Calculated properties

formula	space group	case	experimental value	method	remark	average volume per atom [Å3/atom]
orthorhombic titanium ruthenium iridium oxide Ti2RuIrO8	Cmm2, #35	-1% strain applied along the [010] axis	-	PBE	-	10.7
rhombohedral cadmium cobalt telluride CdCoTe2	R3m, #160	-	-	PBEsol	not the ground state	27.5
La2YLuO6	P3m1	at 3 GPa	-	PBE	-	14.5
monoclinic SiGe3	Cm, #8	-	-	PBEsol	-	22.2
Sn2Ge5Si	R3m	-	-	r2SCAN	-	25.5
rhombohedral CeC3O6H3	R3m, #160	-	volume = 10.49 Å³/atom (296 K, diffraction)	PBEsol	-	10.2
trigonal copper bismuth scandium selenide CuBi2ScSe5	P3m1, #156	-	-	PBE+D3(BJ)	-	24.8
tetragonal tungsten digermanide	I4/mmm, #139	external pressure of 4.5 GPa	-	RPBE	-	15.3
orthorhombic tantalum vanadium oxide TaV3O8	Cmmm, #65	-	-	PBEsol	-	10.2
rhombohedral lanthanum yttrium gallium oxide LaYGa2O6	R32, #155	-1% strain applied along the [0001] axis	-	PET-OMat-S (machine-learned potential)	-	11.7
hexagonal lanthanum iridium germanide LaIr3Ge2	P6/mmm, #191	-	-	optB86b-vdW	-	17.8
In4N3F3	C2	-	-	PBEsol	-	14.0
tetragonal WMoGeSi3	P4mm, #99	(001) in-plane biaxial strain of -1%	-	MACE-MPA-0 (machine-learned potential)	-	13.7
wurtzite InP	P63mc	-	InP (F-43m): volume = 25.41 Å³/atom (diffraction)	GFN1-xTB (tight binding)	-	26.7
trigonal Ga3Sb2As	P3m1, #156	-	-	PBE	-	28.0
Pt2InAs	Pmn21	-	-	PET-OMAD-S (machine-learned potential)	-	17.7
In2GaSb3	P3m1	+1% biaxial strain in the (0001) plane	-	PBEsol	-	33.1
stannite copper zinc germanium selenide	I-42m, #121	external pressure of 6 GPa	Cu2ZnGeSe4 (I-42m) at ambient pressure: volume = 21.73 Å³/atom (diffraction)	LDA	-	20.1
monoclinic niobium titanium nitride NbTiN2	C2, #5	-	-	PET-OMat-S (machine-learned potential)	-	10.3
rhombohedral aluminum hafnium carbide Al4Hf3C6	R-3m, #166	(0001) in-plane biaxial strain of -1.5%	-	PET-OMAD-S (machine-learned potential)	-	11.5
orthorhombic vanadium molybdenum nitride VMoN2	Pmm2, #25	-	-	PBE	-	9.4
La2FeTiS6	Fm-3m	-	-	PBE	-	19.6
Th2N2Se	I4/mmm	-	-	LDA	-	19.5
tetragonal zirconium titanium oxide Zr3TiO8	I-42m, #121	(001) in-plane biaxial strain of +1%	-	rigid-ion Morse (force field)	-	11.4
monoclinic GeSi3C3Sn	Pm, #6	(010) in-plane biaxial strain of -1.6%	-	PET-OMat-S (machine-learned potential)	-	13.9
monoclinic intermetallic FeCoNi	P2/m, #10	-0.8% strain applied along the [001] axis	-	EAM (force field)	-	11.2
W3MoSi8	P2/m	-	-	MACE-MPA-0 (machine-learned potential)	-	13.5
rhombohedral LaInSTe	R3m, #160	-	-	PBE	-	33.4
rhombohedral indium gallium nitride InGaN2	R3m, #160	-	-	GFN1-xTB (tight binding)	-	14.9
tetragonal intermetallic AgIn2Sn2	I4mm, #107	(001) in-plane biaxial strain of -1.5%	-	PBEsol	-	23.7
HfZrTi2O8	P2	+1.5% uniaxial strain along [010]	-	PBEsol	-	11.3
monoclinic TiNb5C3N3	Cm, #8	(010) in-plane biaxial strain of -1.6%	-	PBE	-	10.7